Simulation summary

When orthorhombic CuInPI (#24) (biaxial ε_∥ = -3%, (100) plane) is calculated with GGA-PBEsol, the unit-cell parameter a is 5.969 Å, the lattice parameter b is 5.830 Å, the lattice parameter c is 11.82 Å, the ρ_calc is 5.430 g/cm³, the average nearest-neighbour interatomic distance is 2.403 Å and the minimum first-shell coordination distance d_min of I is 2.679 Å.
When trigonal Sc₃InGa₂N₆ (#156) (biaxial ε_∥ = -2.4%, (0001) plane) is calculated with r2SCAN meta-GGA, the unit-cell parameter a is 3.078 Å, the lattice parameter c is 15.37 Å, the ρ_calc is 6.231 g/cm³, the average nearest-neighbour interatomic distance is 2.172 Å, the minimum first-shell coordination distance d_min of Sc is 2.194 Å and the first-shell Sc bond distance (max.) is 2.214 Å.
We ran GGA-PBE on Fe3NiSb12 (R-3) and found that its unit-cell parameter a is 12.94 Å and its lattice parameter c is 7.954 Å.
We ran GGA-PBE on tetragonal Ba₂YNbO₆ (#123) and found that its unit-cell parameter a is 4.277 Å, its lattice parameter c is 8.525 Å, its ρ_calc is 5.883 g/cm³ and its average nearest-neighbour interatomic distance is 2.233 Å. In the lab, Ba2YNbO6 (Fm-3m) shows a density of 6.11 g/cm³.
When CdHgPBr (Pmm2) (+1.5% uniaxial strain along [010]) is calculated with GGA-PBEsol, the unit-cell parameter a is 4.436 Å, the lattice parameter b is 4.521 Å, the lattice parameter c is 5.840 Å, the ρ_calc is 6.008 g/cm³, the average nearest-neighbour interatomic distance is 2.542 Å and the minimum first-shell coordination distance d_min of Br is 2.792 Å.
When monoclinic TiVO₄ (#11) is calculated with GGA-PBEsol, the unit-cell parameter a is 5.824 Å, the lattice parameter b is 3.669 Å, the lattice parameter c is 8.940 Å, the ρ_calc is 2.831 g/cm³, the average nearest-neighbour interatomic distance is 1.787 Å and the angle between the a and c axes of the conventional cell is 91.48 deg.
We ran GGA-PBEsol on rhombohedral Co₃Mn₂S₂ (#166) (biaxial ε_∥ = -3%, (0001) plane) and found that its unit-cell parameter a is 4.873 Å, its lattice parameter c is 12.22 Å, its ρ_calc is 6.952 g/cm³, its average nearest-neighbour interatomic distance is 2.216 Å, its minimum first-shell coordination distance d_min of Mn is 2.437 Å and its first-shell Mn bond distance (max.) is 2.487 Å.
When hexagonal HfNi₆Ge₃Si₃ (#187) (biaxial ε_∥ = -2.25%, (0001) plane) is calculated with GGA-PBEsol, the unit-cell parameter a is 4.854 Å, the lattice parameter c is 7.760 Å, the ρ_calc is 8.732 g/cm³, the average nearest-neighbour interatomic distance is 2.411 Å, the minimum first-shell coordination distance d_min of Si is 2.370 Å and the first-shell Si bond distance (max.) is 2.656 Å.
When orthorhombic CsCoAsO₄ (#33) is calculated with PBE+U, the unit-cell parameter a is 10.12 Å, the lattice parameter b is 9.490 Å and the lattice parameter c is 5.536 Å.
When monoclinic HfZrCl₈ (#3) (biaxial ε_∥ = +0.75%, (001) plane) is calculated with r²SCAN+D3(BJ), the unit-cell parameter a is 6.241 Å, the lattice parameter b is 7.389 Å, the lattice parameter c is 6.291 Å, the ρ_calc is 3.355 g/cm³, the average nearest-neighbour interatomic distance is 2.382 Å and the minimum first-shell coordination distance d_min of Hf is 2.302 Å.
We ran GGA-PBE on tetragonal Ba₂Pd₄PAs₃ (#99) (biaxial ε_∥ = +2%, (110) plane) and found that its unit-cell parameter a is 4.367 Å, its lattice parameter c is 11.93 Å, its ρ_calc is 6.985 g/cm³, its average nearest-neighbour interatomic distance is 2.704 Å, its minimum first-shell coordination distance d_min of P is 2.449 Å and its first-shell P bond distance (max.) is 2.545 Å.
When rhombohedral Si₂GeSn (#160) (+0.5% uniaxial deformation along [0001]) is calculated with GGA-PBE, the unit-cell parameter a is 4.110 Å, the lattice parameter c is 20.45 Å, the ρ_calc is 4.121 g/cm³, the average nearest-neighbour interatomic distance is 2.479 Å, the minimum first-shell coordination distance d_min of Ge is 2.423 Å and the first-shell Ge bond distance (max.) is 2.595 Å.
We ran GGA-PBE on monoclinic PtNiGeSi (#4) and found that its unit-cell parameter a is 4.946 Å, its lattice parameter b is 4.601 Å, its lattice parameter c is 5.147 Å, its ρ_calc is 10.21 g/cm³, its average nearest-neighbour interatomic distance is 2.425 Å and its angle between the a and c axes of the conventional cell is 99.95 deg.
We ran GGA-PBE on BaPbOS (R3m) (+1% uniaxial strain along [0001]) and found that its unit-cell parameter a is 4.108 Å, its lattice parameter c is 20.67 Å, its ρ_calc is 6.472 g/cm³, its average nearest-neighbour interatomic distance is 2.767 Å, its minimum first-shell coordination distance d_min of Pb is 2.879 Å and its first-shell Pb bond distance (max.) is 2.966 Å.
We ran GGA-PBE on orthorhombic CdHgTe₂ (#31) and found that its unit-cell parameter a is 4.702 Å, its lattice parameter b is 9.393 Å, its lattice parameter c is 6.621 Å, its ρ_calc is 6.453 g/cm³ and its average nearest-neighbour interatomic distance is 2.871 Å.
We ran GGA-PBE on tetragonal K₂SnBr₆ (#128) and found that its unit-cell parameter a is 7.551 Å, its lattice parameter c is 11.21 Å, its ρ_calc is 3.514 g/cm³ and its average nearest-neighbour interatomic distance is 2.842 Å. When K2SnBr6 (phase not stated) is measured, the density is 3.783 g/cm³.
We ran rev-vdW-DF2 on rhombohedral PbSnTe₃ (#160) and found that its unit-cell parameter a is 4.334 Å, its lattice parameter c is 30.21 Å, its ρ_calc is 7.183 g/cm³ and its average nearest-neighbour interatomic distance is 3.059 Å.
When trigonal GaAlNAs (#156) (biaxial ε_∥ = -1.6%, (0001) plane) is calculated with GGA-PBEsol, the unit-cell parameter a is 3.507 Å, the lattice parameter c is 6.037 Å, the ρ_calc is 4.793 g/cm³, the average nearest-neighbour interatomic distance is 2.050 Å, the minimum first-shell coordination distance d_min of N is 1.883 Å and the first-shell N bond distance (max.) is 2.096 Å.
When W2Ti2Si3Ge (Pmm2) (+2% biaxial strain in the (010) plane) is calculated with GGA-PBEsol, the unit-cell parameter a is 3.102 Å, the lattice parameter b is 7.900 Å, the lattice parameter c is 4.876 Å, the ρ_calc is 8.620 g/cm³, the average nearest-neighbour interatomic distance is 2.599 Å and the minimum first-shell coordination distance d_min of Ti is 2.599 Å.
We ran GGA-PBEsol on monoclinic Ge₅Si₃ (#8) (+1.5% uniaxial deformation along [100]) and found that its unit-cell parameter a is 13.29 Å, its lattice parameter b is 3.947 Å, its lattice parameter c is 6.825 Å, its ρ_calc is 4.218 g/cm³, its average nearest-neighbour interatomic distance is 2.406 Å and its minimum first-shell coordination distance d_min of Si is 2.378 Å.
We ran GGA-PBEsol on tetragonal Sn₂CO₂ (#119) (3 GPa) and found that its unit-cell parameter a is 3.466 Å, its lattice parameter c is 11.53 Å, its ρ_calc is 6.749 g/cm³, its average nearest-neighbour interatomic distance is 2.030 Å and its ⟨d_NN⟩ (Sn site, 4-fold coordination) is 2.070 Å.
When NiAl4 (R-3m) is calculated with GGA-PBE, the unit-cell parameter a is 2.835 Å, the lattice parameter c is 32.20 Å, the ρ_calc is 3.703 g/cm³ and the average nearest-neighbour interatomic distance is 2.620 Å.
We ran GGA-PBE on an isolated sheet of ScSb₃Se₂Te₄ (uniaxial strain ε_yy = +1.2%, y in-plane and ⊥ shortest lattice vector) and found that its unit-cell parameter a is 4.154 Å, its lattice parameter b is 7.442 Å, its average nearest-neighbour interatomic distance is 2.841 Å, its vertical height h between the lowest and highest atoms is 7.045 Å, its minimum first-shell coordination distance d_min of Te is 2.860 Å and its first-shell Te bond distance (max.) is 3.165 Å.
When Ba3VIr2O9 (P63/mmc) is calculated with PBE+U, the unit-cell parameter a is 5.724 Å and the lattice parameter c is 14.37 Å.
When tetragonal Mn₂Fe₃PdNi₄ (#99) is calculated with GGA-PBE, the unit-cell parameter a is 2.648 Å, the lattice parameter c is 17.49 Å, the ρ_calc is 8.373 g/cm³, the average nearest-neighbour interatomic distance is 2.533 Å, the minimum first-shell coordination distance d_min of Fe is 2.511 Å and the first-shell Fe bond distance (max.) is 2.683 Å.
We ran GGA-PBE on monoclinic ErSmTa₂Co₂₂ (#8) and found that its unit-cell parameter a is 11.85 Å, its lattice parameter b is 4.671 Å, its lattice parameter c is 11.85 Å and its angle between the a and c axes of the conventional cell is 90.20 deg.
We ran GGA-PBEsol on orthorhombic CsCuO (#63) and found that its unit-cell parameter a is 5.887 Å, its lattice parameter b is 10.35 Å, its lattice parameter c is 4.956 Å, its ρ_calc is 4.675 g/cm³ and its average nearest-neighbour interatomic distance is 2.213 Å. As measured, it has a = 5.899, b = 10.238, c = 5.086 Å (diffraction, on the paper's own axes).
We ran GGA-PBE on orthorhombic Dy₂Co₃Sn₂Si₃ (#72) and found that its unit-cell parameter a is 9.868 Å, its lattice parameter b is 12.13 Å and its lattice parameter c is 5.651 Å.
When LiSrVF6 (P-31c) is calculated with PBE+U, the unit-cell parameter a is 5.304 Å and the lattice parameter c is 10.55 Å. In the lab, it shows a = 5.202, c = 10.39 Å (LiCaAlF6 type).
When SmFe9Cd2 (P4/mbm) is calculated with GGA-PBE, the unit-cell parameter a is 8.421 Å and the lattice parameter c is 5.030 Å.
When La4Sb3 (I-43d) (-2.4% uniaxial strain along [111]) is calculated with GGA-PBE, the unit-cell parameter a is 9.687 Å, the ρ_calc is 6.734 g/cm³, the average nearest-neighbour interatomic distance is 3.211 Å, the minimum first-shell coordination distance d_min of Sb is 3.209 Å, the first-shell Sb bond distance (max.) is 3.530 Å and the average lateral strain is 0.809 %. In the lab, unstrained La4Sb3 (I-43d) shows a = 9.649 Å (powder X-ray diffraction).
When monoclinic K₂Li₄Mn₂O₅ (#14) is calculated with PBE+U, the unit-cell parameter a is 6.956 Å, the lattice parameter b is 5.967 Å, the lattice parameter c is 11.29 Å and the angle between the a and c axes of the conventional cell is 125.8 deg.